BiSbTe4 (C2/m, monoclinic) by PBE (remark: doubtful: it includes the strain energy of another functional's geometry) -> E_form -0.05 eV atom⁻¹
CdSnO2 (I4mm, tetragonal), in the unit cell of CuSnO2 by PBEsol -> average distance from each atom to its closest neighbor 2.084 angstrom, average of the 4 shortest interatomic distances from the Cd site 2.165 angstrom
GaAlAs2 (P3m1), +3.6% biaxial strain in the (0001) plane, other dimensions held by LAK -> orientationally averaged effective hole mass (harmonic average) 0.171 mₑ, E_strained − E_unstrained 32.12 meV/atom, mean in-plane stress σ∥ (positive = tensile) 5.459 GPa
Pb3ZrTi2O9 (Cmm2, orthorhombic) by HSE06 -> calculated smallest valence-to-conduction band gap at the same k-point 4.190 eV
Hf2TiO6 (P-3m1, trigonal), in the unit cell of Hf2ZrO6 by SCAN -> orientationally averaged effective hole mass (harmonic average) 0.696 mₑ
Pb2Cd2SnTe5 (R3m, rhombohedral) by HSEsol (remark: doubtful: so small a gap may close between the k-points) -> calculated bandgap energy 0.05 eV
WMoTe4 (P-6m2) by LDA -> modulus of rigidity (Hill average) 38.68 GPa, E_VRH 90.61 GPa, elastic stiffness c11 147.0 GPa, elastic stiffness c12 30.48 GPa, elastic stiffness c13 14.27 GPa
ScPt3 (Pm-3m, cubic), in the unit cell of ScGa3 by PBEsol -> elastic stiffness c44 94.98 GPa, VRH Poisson's ratio 0.280, isotropic aggregate VP 4.074 km s⁻¹, S-wave velocity of the polycrystalline material 2.253 km s⁻¹, ΘD (elastic) 293.0 K
Zn3P2O8 (C2/c, monoclinic), +1.6% axial strain in the [010] direction by PBE -> volume per atom 13.8 Å³ per atom; vs experiment: unstrained Zn3P2O8 (C2/c): volume = 12.80 Å³/atom (diffraction)
Hf3NbC2N2 (Cm, monoclinic) by PBE -> DOS near EF (about ±0.2 eV) 0.306 states/eV per atom
LaTiO2Se (P4/mmm, tetragonal) by MACE-MPA-0 (machine-learned potential) -> elastic stiffness c44 7.02 GPa, VRH Poisson's ratio 0.370
MgZn5O6 (P3m1), +2% biaxial strain in the (0001) plane, other dimensions held by PBE -> average distance from each atom to its closest neighbor 2.028 angstrom, shortest Mg nearest-neighbour distance 2.017 angstrom, maximum first-shell bond length around magnesium 2.022 angstrom
scandium oxysulfide (Sc2O2S) (I4/mmm, tetragonal) by r²SCAN -> volume per atom 14.1 Å³ per atom; vs experiment: Sc2O2S (P63/mmc): volume = 13.43 Å³/atom (diffraction)
HfSiC2 (P3m1, trigonal), in the unit cell of TiSiC2 by PBEsol -> electron band mass 0.56 mₑ
PbSnSTe (R3m, rhombohedral), +2.4% equibiaxial strain in (0001), other strain components zero by PBEsol -> average distance from each atom to its closest neighbor 3.026 angstrom, shortest Pb nearest-neighbour distance 3.001 angstrom, maximum first-shell bond length around lead 3.259 angstrom
cubic perovskite silver tantalate, +3% (001) biaxial strain by GW (G0W0@PBE) -> calculated bandgap energy 2.43 eV
TiV2NbO8 (Cmmm) by MACE-MPA-0 (machine-learned potential) -> lowest zone-center optical phonon frequency (negative if imaginary) -353.4 cm-1
TiSiC2 (R3m, rhombohedral), in the unit cell of HfSiC2 by PBEsol -> lowest zone-center optical phonon frequency (negative if imaginary) 176.8 cm-1, average electronic part of the relative permittivity 13.45, n_avg (long-wavelength limit, mean over directions) 3.667
ZrRuSi (P-62m), at 6 GPa by PBEsol (remark: doubtful) -> DOS near EF (about ±0.2 eV) 0.433 states/eV per atom
V17Au3Sn6 (P31m, trigonal) by PBE -> lattice constant a 7.586 angstrom, c-axis length 8.315 angstrom
Ta2NbN3 (Imm2, orthorhombic), Imm2 configuration, 42% heteroatomic pairs by PET-OMAD-S (machine-learned potential) -> configurational energy relative to the ordered Imm2 structure containing 50% unlike pairs -0.941 meV/atom
alpha-Ti (P63/mmc) by AM05 -> volume per atom 16.9 Å³ per atom; vs experiment: volume = 17.66 Å³/atom (diffraction)
TaSi4C3Ge2 (P3m1, trigonal) by rVV10 -> E_form 0.13 eV atom⁻¹
CdZnGa4O8 (F-43m), -2.4% biaxial strain in the (110) plane by LDA -> electron band mass 0.22 mₑ
ordered WS0.5Se1.5 (C2/m, monoclinic), [010], [100] shear strain component = +4.5% by SCAN -> calculated bandgap energy 1.08 eV
RuAl2 (I4/mmm, tetragonal) by LDA (remark: doubtful: it includes the strain energy of another functional's geometry) -> E_form -0.67 eV atom⁻¹
ZrTiSi4 (Pmmn) by SevenNet-0 (machine-learned potential) -> volume per atom 15.7 Å³ per atom
GaAl4BN6 (Cm), at 9 GPa by HSE06@PBE -> calculated smallest valence-to-conduction band gap at the same k-point 5.062 eV
InGaO2, sheet by r²SCAN (remark: doubtful) -> ionization potential 7.83 eV
Pb3GeSSe2Te, isolated sheet, -0.75% uniaxial strain along the shortest lattice vector by PBEsol (remark: doubtful) -> orientationally averaged effective hole mass (harmonic average) 0.342 mₑ
Sc2InAlO6 (P-6m2, hexagonal) by r²SCAN -> volume per atom 11.8 Å³ per atom
Li3Ni3MnO8 (C2/m, monoclinic) by PBE+U -> E_form -1.60 eV atom⁻¹